RbKBaCu (P-3m1)
functional: r²SCAN
formation energy: 0.00 eV/atom

BiMgSeI₃ (P3m1)
functional: r2SCAN+rVV10
formation energy: -0.85 eV/atom

Bi₂MgCo₂O₈ (C2/m)
functional: r2SCAN+U
formation energy: -1.35 eV/atom

SrTi₂O₅ (Cmcm)
functional: r²SCAN
formation energy: -3.34 eV/atom

TcP (F4̄3m)
functional: HSE06+D3
formation energy: -0.42 eV/atom

CaLaFeO₄ (Cmc2₁)
functional: r2SCAN+U
formation energy: -2.92 eV/atom

Cs₂NaCdBiTe (Pmc2₁)
functional: r2SCAN+rVV10
formation energy: -0.67 eV/atom

InSb₂O₆ (P4₂/mnm)
functional: r2SCAN+rVV10
formation energy: -1.62 eV/atom

Mo₈BS₁₆Cl₃ (R32)
functional: r2SCAN+rVV10
formation energy: -1.01 eV/atom

Mo₃ReC₄ (P6̄m2)
functional: r²SCAN
formation energy: -0.13 eV/atom

Dy2V2O7 (Fd-3m)
functional: r2SCAN+U
formation energy: -3.23 eV/atom

HgTe₄ (P3₁21)
functional: r2SCAN+rVV10
formation energy: -0.06 eV/atom

Zn4GeO6 (P3)
functional: HSE06
formation energy: -1.58 eV/atom

In₂Sn₂Bi (Cmcm)
functional: r²SCAN
formation energy: 0.12 eV/atom

Ag₂InRhO₄ (P3̄1m)
functional: HSE06
formation energy: -0.88 eV/atom

cotunnite-type zirconium(IV) oxide (Pnma)
functional: r²SCAN
formation energy: -3.65 eV/atom
lab value: ZrO2 (phase not stated): formation enthalpy -258.2 kcal/mol (298 K)

YInS2 (R-3m)
functional: HSE06
formation energy: -1.56 eV/atom

VCr (Fd3̄m)
functional: r²SCAN
formation energy: 0.08 eV/atom

Mg₂ScTaO₆ (R3)
functional: r2SCAN+U
formation energy: -3.34 eV/atom

CdIn₂PbP₄ (I4̄)
functional: r2SCAN+rVV10
formation energy: -0.15 eV/atom

Pb₇Bi₄Te₁₃ (P1̄)
functional: r2SCAN+rVV10
formation energy: -0.37 eV/atom

MnCu₇ (C2/m)
functional: r²SCAN
formation energy: -0.02 eV/atom

MgTeO₄ (Cmmm)
functional: r²SCAN
formation energy: -1.75 eV/atom

Co₂MnSn (Fm3̄m)
functional: r²SCAN
formation energy: -0.13 eV/atom
lab value: formation enthalpy -62.41 kJ/mol, or -0.1617 eV/atom (powder, 298 K, high-temperature direct synthesis calorimetry)

AlTiO2(BO3) (P21/c)
functional: r2SCAN+U
formation energy: -3.11 eV/atom

Sr₂Zr₇O₁₆ (P1̄)
functional: r²SCAN
formation energy: -3.63 eV/atom

TlLaO3 (P63cm)
functional: r²SCAN
formation energy: -2.29 eV/atom

BaTa₈O₁₂ (R3̄)
functional: r²SCAN
formation energy: -2.54 eV/atom

LaMnBiO (P4/nmm)
functional: HSE06
formation energy: -1.85 eV/atom

LiIn₃Ta₂O₆ (P6₃/mcm)
functional: r2SCAN+rVV10
formation energy: -2.16 eV/atom

ordered Cu₂SiSe₀.₅S₂.₅ (P1)
functional: r²SCAN
formation energy: -0.51 eV/atom

chloromagnesite (anhydrous magnesium chloride)
functional: r2SCAN+rVV10
formation energy: -2.23 eV/atom
lab value: formation enthalpy -641.7 kJ/mol, or -2.217 eV/atom (298 K, reviewed thermochemical data)